Computed values

Pb$_6$SSe$_3$Te$_2$ [Pm], neutral antisite selenium on the lead sublattice (site 6 of 6), 24-atom cell, from the pure elements by DFT-PBE (remark: doubtful: it includes the strain energy of another functional's geometry) → formation energy 2.25 eV
rock-salt CaTe [Fm-3m], (110) surface, 6.7 Å film by DFT-PBEsol → γ$_{surf}$ 0.74 J m⁻²
Cu (copper) [Fm$\bar{3}$m], (1 1 1) facet, 8.4 Å film by PBEsol+D3 → workfunction 4.61 eV; vs measured: work function = 4.94 eV (fcc, (111) face, photoemission spectral width with He I)
ZrSi2 [Cmcm], (110) surface, 3.6 Å film by DFT-PBE → workfunction 3.06 eV; vs measured: ZrSi2 (Cmcm): work function = 3.8 eV (298 K)
Mg$_4$Ge$_2$SnSiN$_8$ [P1] by DFT-PBE → electron band mass 0.26 mₑ
ordered Mg$_{0.5}$Zn$_{0.5}$O (1 1 0) [P4/mmm], 10.5 Å film by DFT (LDA) → CBM depth below vacuum 3.35 eV
InGa$_2$PAs$_2$ [P3m1], silicon at the gallium position (next to 1 As and 3 P), 1 in 8 by DFT-PBE (remark: doubtful) → substitutional energy 1.18 eV
beta-tin (0 0 1), 11.3 Å film by DFT-PBE → calculated bandgap energy 0.00 eV; vs measured: bulk Sn (I41/amd): band gap = 0 eV (a metal, no gap)
ordered GaSe$_{0.5}$S$_{0.5}$, nanosheet by hybrid DFT (HSE06) → E$_{vac}$ − E$_{VBM}$ 6.51 eV
CoPdNi [P3m1] by DFT-PBE → E$_{form}$ 0.07 eV atom⁻¹
TaS$_2$ (tantalum disulfide), neutral sulfur vacancy in a sheet, 36-atom cell by DFT-PBEsol → density of electronic states g(E) within roughly 0.4 eV on either side of the Fermi level 0.459 states/eV per atom
NiGe (nickel germanide), (001) thin film, about 9 Å thick, with Si for the outermost Ge by optB86b-vdW → workfunction 4.58 eV
CoPdSi$_2$ (0 0 1) [P2$_1$], 4.6 Å film by DFT (LDA) → workfunction 4.92 eV
B3 aluminum phosphide (1 1 0), 7.7 Å film by DFT-PBEsol → γ$_{surf}$ 0.98 J m⁻²
zincblende cadmium selenide (1 1 0) [F$\bar{4}$3m], 6.6 Å film by HSEsol → calculated E$_g$ (direct) 2.288 eV; vs measured: bulk CdSe (sphalerite, F-43m): band gap = 1.7 eV (300 K, direct)
SnSi$_2$O$_6$ [C2] by MACE-MPA-0 (machine-learned potential) → volume per atom 14.9 Å³ per atom
zincblende Si$_{0.5}$Ge$_{0.5}$ (1 1 0), 3.9 Å film, hydrogen-capped by WC → CBM depth below vacuum 2.71 eV
ordered PbS$_{0.5}$Se$_{0.5}$ (1 0 0) [P4/nmm], 8.5 Å film by DFT-PBEsol → calculated E$_g$ (direct) 1.121 eV; vs measured: bulk PbS0.5Se0.5 (alloy, Fm-3m): band gap = 0.33 eV (300 K)
MgY2Te4 [P-6m2], neutral Y vacancy, 28-atom cell by DFT-PBEsol (remark: doubtful: the moment doesn't fit the electron count, so bands are partly filled on this k-mesh) → total spin moment m$_s$ of the cell 1.255 μB, max. atomic spin moment m$_s$ 0.568 μB
SrAg2Si2 [I4/mmm], Ge substituting for Si, 1 in 10 by DFT-PBE → lattice parameter a 4.421 Å, c lattice constant 10.57 Å, mean dopant–nearest-neighbour distance 2.411 Å, atomic volume change ΔΩ/Ω$_0$ 0.724 %
ScInAl$_2$O$_6$ [R3] by DFT-PBE → E$_{form}$ -2.73 eV atom⁻¹
cubic potassium borohydride (1 1 0) [F$\bar{4}$3m], 4.7 Å film by RPBE+D3 → CBM depth below vacuum 1.40 eV
rutile-type zirconia (0 0 1) [P4$_2$/mnm], 6.5 Å film by DFT-PBE → E$_{vac}$ − E$_{VBM}$ 6.46 eV
WSO$_2$ [P4/mmm] by DFT (LDA) (remark: doubtful: it includes the strain energy of another functional's geometry) → energy relative to the composition-weighted average of WO$_3$ and WS$_3$ in their Pm$\bar{3}$m forms -12.30 meV/atom
CsCl-type cesium iodide (1 1 0), 15.9 Å film by DFT-PBEsol → γ$_{surf}$ 0.13 J m⁻²
rock-salt SnSe [Fm-3m], (001) surface, 14.9 Å film by DFT-PBEsol → E$_{vac}$ − E$_{VBM}$ 4.06 eV; vs measured: SnSe (orthorhombic (GeS-type, Pnma)): ionisation energy = 4.92 eV ((100) face, XPS secondary cut-off)
Mg$_2$PtSi (10$\bar{1}$0) [P6$_3$/mmc], 11.1 Å film by DFT-PBEsol → mean nearest-neighbour distance 2.559 Å, height difference between the highest and lowest nuclei in the film 9.890 Å, shortest nearest-neighbor distance 2.306 Å
FeSb$_2$ (iron diantimonide), (010) thin film, about 13 Å thick by DFT-PBEsol (remark: doubtful) → lattice parameter a 3.118 Å, cell length b 5.773 Å, mean nearest-neighbour distance 2.496 Å, height difference Δz between the highest and lowest atoms 11.62 Å
Bi$_5$SbTe$_6$ [P3m1], neutral tellurium vacancy (site 2 of 6), 36-atom cell by PBE+D3(BJ) → mean outward displacement of first-shell atoms from the defect site -0.185 Å, largest displacement magnitude among host-lattice atoms 0.198 Å
cadmium chromium selenide spinel, neutral selenium interstitial, 28-atom cell by DFT-PBEsol → largest displacement magnitude among host-lattice atoms 1.276 Å
Li$_3$PS$_4$ (lithium thiophosphate) [Fmm2], silicon at the phosphorus position, under -0.75% of biaxial strain in the (110) plane (on the ordered crystal's own axes), 1 in 4 by DFT (r2SCAN) → total spin moment m$_s$ of the cell 0.934 μB, max. atomic spin moment m$_s$ 0.098 μB
In$_2$GaP$_3$ (11$\bar{2}$0) [P3m1], 8.1 Å film by DFT-PBEsol → mean nearest-neighbour distance 2.428 Å, height difference between the highest and lowest nuclei in the film 6.791 Å, shortest nearest-neighbor distance 2.321 Å